Task: estimate the PBEsol result for the (10-10) surface plane of LaScNi$_2$Sn$_2$ [P-3m1] (15.3 Å thick).
Answer: density of states within about 0.2 eV of the Fermi level 0.740 states/eV per atom

Task: estimate the r²SCAN result for the (100) surface plane of Zr$_2$Co$_2$Al [Immm] (4.0 Å thick).
Answer: surface energy 1.96 J/m²

Q: What does SOGGA give for the (001) surface plane of BaIrAs$_2$ [Cmcm] (6.8 Å thick)?
A: The density of states within about 0.2 eV of the Fermi level is 0.820 states/eV per atom.

Q: What does HSE06 give for Y replacing Ta in Ba$_3$Ta$_2$O$_7$ [I4/mmm] (1 out of 4)?
A: The density of states within about 0.4 eV of the Fermi level is 0.222 states/eV per atom.

Q: What does r²SCAN give for a neutral K-site vacancy (site 1 of 2) in K$_3$ZrTa$_2$O$_9$ [P-3m1] (supercell size: 45 atoms, reference: pure elements)?
A: The formation energy is 5.18 eV.

Q: What does BEEF-vdW give for the (001) surface plane of Fe$_3$Co$_2$Ni$_7$ [C2] (12.1 Å thick)?
A: The density of states within about 0.2 eV of the Fermi level is 0.855 states/eV per atom and the largest spin moment on one atom is 2.856 μB.

Task: estimate the mBEEF result for the (010) surface plane of Fr$_2$Zn$_2$Te$_3$ [C2/m] (11.2 Å thick) (remark: doubtful: the cell's symmetry or starting geometry may have kept it from a lower structure).
Answer: ionization energy 4.31 eV

Q: What does SCAN give for RbLiSnBr5Cl [P1] (remark: doubtful: it includes the strain energy of another functional's geometry)?
A: The formation energy is -1.41 eV per atom.

Q: What does HSE12 give for a (10-10)-oriented film of Y$_3$Ni$_2$CuAl$_3$ (about 12 Å thick, orientation given in the ordered crystal's axes, with lanthanum in place of the outermost yttrium)?
A: The work function is 2.40 eV.

Q: What does r²SCAN give for Nb3W4Mo4 [C2/m]?
A: The volume is 16.3 Å³ per atom.

Q: What does LDA give for Pb3CdS2Se2 [R-3m]?
A: The calculated band gap is 0.46 eV.

Task: estimate the rev-vdW-DF2 result for the (11-20) surface plane of Cu$_3$Al [P3m1] (5.3 Å thick).
Answer: density of states within about 0.2 eV of the Fermi level 0.395 states/eV per atom

Task: estimate the HSE06 result for SrPt$_2$GaGe [P4/nmm].
Answer: density of states within about 0.4 eV of the Fermi level 0.464 states/eV per atom

Task: estimate the r²SCAN result for Ti substituting for Ta in TaO2F [Imma] (1 in 8).
Answer: lattice constant a 5.602 Å, lattice constant b 7.647 Å, lattice constant c 5.612 Å, mean distance from the doped site to its 6 nearest neighbours 1.957 Å and change in volume per atom -0.930 %

Task: estimate the HSEsol+SOC result for the (100) surface plane of BaIrPdIn$_2$ [P4/nmm] (9.3 Å thick).
Answer: work function 3.61 eV

Task: estimate the HSE06 result for the (010) surface plane of Cd$_2$ZnSe$_3$ [Imm2] (18.9 Å thick).
Answer: ionization energy 6.16 eV

Task: estimate the r²SCAN result for Bi substituting for Cd in CdSiP2 [I-42d] (1 in 10).
Answer: net spin moment of the cell 0.926 μB and largest spin moment on one atom 0.188 μB

Q: What does HISS give for a freestanding sheet of LiH$_2$N [C2/c] (number of layers: 2)?
A: The calculated smallest direct gap is 4.779 eV and the hole mass (harmonic mean over directions) is 1.039 m_e.

Q: What does HSE06 give for a neutral Cu-site vacancy in LiCu$_3$TiTe$_4$ [P-43m] (supercell size: 36 atoms, reference: pure elements) (remark: doubtful: it includes the strain energy of another functional's geometry)?
A: The formation energy is 1.50 eV.

Task: estimate the PBEsol result for the (100) surface of TiPd3 [I4/mmm] (9.7 Å film).
Answer: density of states within about 0.2 eV of the Fermi level 0.636 states/eV per atom

Q: What does PBEsol give for neutral interstitial Cl in Cs$_3$MnCl$_5$ [I4/mcm] (supercell size: 36 atoms, reference: pure elements)?
A: The formation energy is -0.55 eV.

Q: What does r²SCAN give for NbNi2 [P63/mmc]?
A: The volume is 12.7 Å³ per atom.

In the lab, CuSO4 (Pnma) shows an ordered moment of 1 μB (powder, for Cu, neutron diffraction).
Task: estimate the PBEsol result for CuSO$_4$ (cupric sulfate) [P-42c].
Answer: density of states within about 0.4 eV of the Fermi level 0.491 states/eV per atom, spin polarisation near the Fermi level -54.61 % and largest spin moment on one atom 0.583 μB

Task: estimate the mBEEF result for the (11-20) surface plane of RbKCd$_2$As$_2$ [P-3m1] (11.3 Å thick).
Answer: calculated smallest direct gap 0.861 eV

Task: estimate the r²SCAN result for the (110) surface of Fe4Ir [I4/m] (4.6 Å film).
Answer: calculated band gap 0.00 eV

Q: What does r²SCAN give for neutral As on the Sn site in Cd$_2$Sn$_2$AsSb$_3$ [C2] (cell size N$_{atoms}$ = 32)?
A: The mean outward shift of the defect site's first shell of neighbours is -0.080 Å and the largest shift of a host atom is 0.103 Å.

Q: What does PET-MAD-S 1.6 (machine-learned potential) give for Ti$_5$TaSb$_2$ [P-4m2]?
A: The volume is 17.7 Å³ per atom.

Task: estimate the r2SCAN+rVV10 result for a neutral Ca-site vacancy (next to 1 Ca, 3 La and 12 Ni) in Ca$_3$LaNi$_8$ [R3m] (supercell size: 36 atoms, reference: pure elements).
Answer: formation energy 0.39 eV

Task: estimate the WC result for Ba2CaTaO6 [C2/m].
Answer: density of states within about 0.2 eV of the Fermi level 0.930 states/eV per atom

Q: What does MEAM (force field) give for Mn$_3$Fe$_5$ [R-3m] (remark: not the ground state)?
A: The shear modulus (Hill average) is 40.92 GPa, the Young's modulus (Hill average) is 113.0 GPa, the elastic constant C11 is 235.9 GPa, the elastic constant C12 is 128.2 GPa, the elastic constant C13 is 108.6 GPa and the elastic constant C33 is 253.8 GPa.

Task: estimate the optB86b-vdW result for a sheet of Bi3S4 [R-3m] (2 layers) (remark: doubtful).
Answer: work function 4.96 eV

Q: What does r²SCAN give for the (110) surface of Fe4Pd5 [I4/mmm] (11.3 Å film)?
A: The magnetic moment is 1.64 μB per atom.